Simulation summary

antifluorite Mg₂Pb, +1.5% uniaxial strain along [001]
functional: WC+SOC
calculated VBM–CBM gap: 0.00 eV

AlTa (P4/mmm), +2% uniaxial strain along [001], other dimensions held
functional: rSCAN
E_strain: 4.884 meV atom⁻¹
uniaxial stress (tension positive): 4.827 GPa

MoSe₄W, atomically thin sheet
functional: DFT (PBE)
average in-plane Young's modulus of the sheet: 108.5 N/m

Ge₃O₈Si (C2), -1% uniaxial strain along [010]
functional: r2SCAN meta-GGA
me*: 0.49 m₀

LaFeO3 (Imma)
functional: DFT (PBEsol)
V/N: 11.2 Å^3/atom
measured: LaFeO3 (Pnma): volume 12.11 Å³/atom (diffraction)

CHfNbSi (R3m)
functional: PET-OMat-S (machine-learned potential)
Hill-averaged shear modulus GH: 45.33 GPa
Hill Young's modulus EH: 124.7 GPa
C11: 246.5 GPa
C12: 108.9 GPa
C13: 137.2 GPa
C33: 242.9 GPa

S₃SeZn₄ (P3m1)
functional: DFT (PBE)
me*: 0.17 m₀

In2GaSb3S9, sheet
functional: DFT (PBE)
remark: doubtful
valence band maximum below the vacuum level: 5.59 eV

SrMgGe (F-43m), on the lattice of CaMgGe
functional: GW (G0W0@PBE)
calculated direct gap Eg,dir: 1.201 eV

CuSn (P6₃/mmc), on the lattice of AuSn
functional: DFT (PBEsol)
D(E) averaged from about 0.2 eV below to about 0.2 eV above EF: 0.414 states/eV per atom
Fermi velocity averaged over the Fermi surface: 10.15 10⁵ m/s

Cu₆Ir₃Pt (P-6m2), at 6 GPa
functional: DFT (PBEsol)
unit-cell edge length a: 2.631 Å
unit-cell edge length c: 21.03 Å
ρ: 15.19 g cm⁻³
mean nearest-neighbor separation: 2.541 Å
shortest Cu nearest-neighbour distance: 2.490 Å
longest Cu bond length in the first coordination shell: 2.631 Å

B2 MoW
functional: r2SCAN meta-GGA
remark: doubtful: it includes the strain energy of another functional's geometry
energy relative to the Cmmm phase: -0.22 meV atom⁻¹

LaNbO4 (P-4m2)
functional: HSE06@PBE
calculated direct gap Eg,dir: 3.896 eV
measured: LaNbO4 (C2/c): optical gap 4.35 eV (from a fit that allows for excitons, at an unstated temperature, by diffuse reflectance, on a powder)

As₆Ga₅In (P31m)
functional: GFN1-xTB (tight binding)
V/N: 24.1 Å^3/atom

PtTe₂ (P-3m1), -1% biaxial strain in the (10-10) plane
functional: PBE+D3(BJ)
V/N: 23.9 Å^3/atom
measured: unstrained PtTe2 (P-3m1): volume 24.43 Å³/atom (diffraction)

TiNiGe2Si2 (F222)
functional: DFT (PBE)
unit-cell edge length a: 4.875 Å
lattice parameter b: 8.112 Å
unit-cell edge length c: 8.849 Å
ρ: 5.846 g cm⁻³
mean nearest-neighbor separation: 2.607 Å

GaScAl2O6 (R3), -1.6% biaxial strain in the (11-20) plane
functional: DFT (PBE)
calculated VBM–CBM gap: 4.54 eV

VMoS2Te2 (P-6m2), on the lattice of WMoS2Te2
functional: DFT (PBE)
magnetic moment: 0.11 μB per atom

O₈SiSn₃ (R-3), +1% uniaxial strain along [11-20]
functional: MACE-MPA-0 (machine-learned potential)
V/N: 10.4 Å^3/atom

Hf₂KScSe₆ (Amm2)
functional: DFT (PBE)
ΔEf: -1.21 eV atom⁻¹

TaOS (Pmn21)
functional: DFT (PBE)
V/N: 15.8 Å^3/atom

NiAs-type CrSb
functional: DFT-LDA
D(E) averaged from about 0.4 eV below to about 0.4 eV above EF: 0.624 states/eV per atom
spin polarization near EF: 27.03 %
largest single-site spin moment (m_max): 2.575 Bohr magnetons
measured: ordered moment 2.8 μB (NiAs type, for Cr, neutron diffraction)

Ag₅NiSn₂ (Pm)
functional: r2SCAN meta-GGA
D(E) averaged from about 0.2 eV below to about 0.2 eV above EF: 0.364 states/eV per atom

B2 AgMg (Pm-3m)
functional: DFT (PBEsol)
C44: 63.20 GPa
ν_VRH: 0.292
polycrystalline longitudinal sound velocity: 4.482 km/s
polycrystalline shear wave velocity: 2.431 km/s
θD from the mean sound velocity: 309.5 K
measured: C44 49.4 GPa (beta', single crystal, 200 K)

OSZr (P2₁3)
functional: PET-OMat-S+D3(BJ) (machine-learned potential)
K0: 137 GPa

In2GaAl2Sb5 (Imm2), +4.5% shear strain between [010] and [100]
functional: TPSS
calculated VBM–CBM gap: 0.18 eV

In5P3Bi2 (I-4m2)
functional: DFT (PBE)
remark: doubtful
D(E) averaged from about 0.2 eV below to about 0.2 eV above EF: 0.043 states/eV per atom

w-BN (P63mc), +3% biaxial strain in the (0001) plane, other dimensions held
functional: r2SCAN meta-GGA
E_strain: 34.06 meV atom⁻¹
mean biaxial stress (tension positive): 28.79 GPa

CdZnSSe (R3m)
functional: HSE06@PBE
calculated direct gap Eg,dir: 1.526 eV
measured: Cd0.5Zn0.5S0.5Se0.5 (wurtzite, P63mc): band gap 2.43 eV (film, 300 K, optical transmission)

Al₂In₂N₃P (Pmm2)
functional: PET-OMAD-S (machine-learned potential)
ΔEf: -0.49 eV atom⁻¹

Pt₃Sn₂Zn₃ (Pmm2), +1% uniaxial strain along [100]
functional: MACE-MPA-0 (machine-learned potential)
V/N: 17.2 Å^3/atom

B₄Fe₇V (Cmm2)
functional: PET-OMat-S (machine-learned potential)
K0: 199 GPa